First-principles data

Task: estimate the MACE-MPA-0 (machine-learned potential) result for Li4OBrCl (Cmcm, orthorhombic).
Answer: K0 40 GPa

Task: estimate the r2SCAN result for the (110) surface of BaSrIn (F-43m) (5.8 Å film).
Answer: mean density of states in a window of roughly ±0.2 eV centred on EF 1.701 states/eV per atom

Task: estimate the r2SCAN result for Li4SrAs2 (R-3m, rhombohedral).
Answer: length of lattice vector a 4.401 angstrom and length of lattice vector c 24.05 angstrom

Q: What does r2SCAN give for a (110) film of MgNi2Ga (~8 Å thick, outermost Ga replaced by Sn)?
A: The mean density of states in a window of roughly ±0.2 eV centred on EF is 0.610 states/eV per atom.

Q: What does HSEsol+SOC give for a (110)-oriented IrRh3 surface (Pmmm, orthorhombic) (6.6 Å slab)?
A: The work function is 5.20 eV.

Q: What does HSE06 give for the (100) surface of WCrB (Immm) (6.1 Å film) (remark: doubtful: it includes the strain energy of another functional's geometry)?
A: The surface formation energy is 4.36 J/m².

Task: estimate the vdW-DF-cx result for a (11-20)-oriented Ti2CSb surface (R-3m, rhombohedral) (9.6 Å slab) (remark: doubtful: it includes the strain energy of another functional's geometry).
Answer: surface formation energy 2.02 J/m²

Q: What does vdW-DF give for Fe_{Cu} in 3R-ScCuO2 (sublattice concentration 1/7)?
A: The M_tot per cell is 3 Bohr magnetons and the highest spin moment of any atom is 2.878 Bohr magnetons.

Task: estimate the r2SCAN result for a (010)-oriented LiO3 surface (Imm2, orthorhombic) (5.0 Å slab).
Answer: calculated band gap 0.00 eV

Q: What does HSE06 give for P_{O} in Cs4RhO4 (C2/m, monoclinic) (sublattice concentration 1/16)?
A: The mean dopant–nearest-neighbour distance is 1.584 angstrom and the change in average atomic volume is 7.452 %.

Q: What does r2SCAN give for Ba6Au3Cu9Zn2As10 (P2, monoclinic) (far configuration) (remark: doubtful)?
A: The pair association energy (negative favors association) is 0.368 eV.

Q: What does HSE06 give for Hf_{Y} (next to 12 Y) in CaY3 (P-6m2, hexagonal) (sublattice concentration 1/27)?
A: The substitutional energy is 0.43 eV.

Q: What does r2SCAN give for Sn3Si2 (Cm, monoclinic)?
A: The mean density of states in a window of roughly ±0.4 eV centred on EF is 0.068 states/eV per atom.

Task: estimate the r2SCAN result for Mg_{Al} in Cr3Si-type Mo3Al (sublattice concentration 1/8).
Answer: length of lattice vector a 4.953 angstrom, ⟨dNN⟩ (dopant site, 12-fold coordination) 2.788 angstrom and change in average atomic volume 0.451 %

Task: estimate the MACE-MPA-0 (machine-learned potential) result for Sr2TaTiNi2As4 (C222, orthorhombic).
Answer: cell volume per atom 20.9 Å^3/atom

Task: estimate the LDA result for a sheet of AlSCl.
Answer: calculated widest DOS gap near the Fermi level EF 3.269 eV and calculated gap between the highest occupied and lowest unoccupied levels 3.269 eV

Task: estimate the r2SCAN+rVV10 result for the (110) surface of Y3Co2Ni (P4/mmm) (4.7 Å film).
Answer: work function 2.84 eV

Task: estimate the PBEsol result for a (100) film of MgZn3O4 (~11 Å thick, outermost Zn replaced by Sn).
Answer: avg. NN distance rNN 2.073 angstrom, thickness excluding van der Waals radii 10.45 angstrom and nearest-neighbour separation between a substitutional atom and the host film 2.192 angstrom

Task: estimate the PET-OMat-S (machine-learned potential) result for Ru substituting for Rh (4-fold site) in La2Rh3PtP4 (C222) (1 in 9).
Answer: substitutional energy 0.27 eV

Q: What does HSE06 give for P substituting for As in In3AlAsSb3 (P3m1) (1 in 4)?
A: The mean density of states in a window of roughly ±0.4 eV centred on EF is 0.037 states/eV per atom.

Task: estimate the r2SCAN result for a (100)-oriented NiAl2 surface (I4/mmm, tetragonal) (10.0 Å slab).
Answer: work function 4.64 eV

Q: What does r2SCAN give for GaSF (P3m1, trigonal) (remark: doubtful: it includes the strain energy of another functional's geometry)?
A: The formation enthalpy is -1.61 eV per atom.

Q: What does r2SCAN give for P substituting for S (site 2 of 4) in NbWV2S8 (Imm2) (1 in 16) (remark: doubtful: it includes the strain energy of another functional's geometry)?
A: The substitutional energy is 1.38 eV.

Q: What does LDA give for Ir2Cu3 (R-3m, rhombohedral)?
A: The mean density of states in a window of roughly ±0.2 eV centred on EF is 0.642 states/eV per atom.

Task: estimate the PBEsol result for Co3Ge2 (R-3m, rhombohedral).
Answer: total magnetic moment per atom 0.18 μB per atom

Task: estimate the HISS result for the (001) surface of Li2O (P42/mnm) (13.8 Å film).
Answer: calculated direct gap Eg,dir 5.156 eV

Task: estimate the AM05 result for P_{B} in AlB2-type ScB2 (sublattice concentration 1/16) (remark: doubtful: it includes the strain energy of another functional's geometry).
Answer: substitutional energy -0.43 eV

Task: estimate the HSE06 result for the (010) surface of Ti5FeN6 (C2/m) (4.5 Å film) (remark: not the ground state).
Answer: total magnetic moment per atom 0.32 μB per atom

Q: What does HSE06 give for the (100) surface of SnS (I4/m) (16.6 Å film)?
A: The ionisation energy is 5.52 eV.
When SnS (orthorhombic (GeS-type, Pnma)) is measured, the ionisation energy is 4.87 eV ((100) face, XPS secondary cut-off).

Task: estimate the LDA result for a sheet of Ca2MnBr6.
Answer: ionisation energy 6.81 eV

Q: What does r2SCAN give for V_{O}^{0} (site 1 of 2) in Zr2O (P-31m, trigonal) (simulation box of 27 atoms) (remark: doubtful: the average over energy may be far from the value at the Fermi level itself, and can even change the other way)?
A: The mean density of states in a window of roughly ±0.4 eV centred on EF is 0.468 states/eV per atom.

Q: What does HSE06 give for Ti2O3 (Immm) (remark: doubtful: it relaxed to a cell whose proportions differ from the given one's by over 8%)?
A: The mean density of states in a window of roughly ±0.4 eV centred on EF is 0.064 states/eV per atom.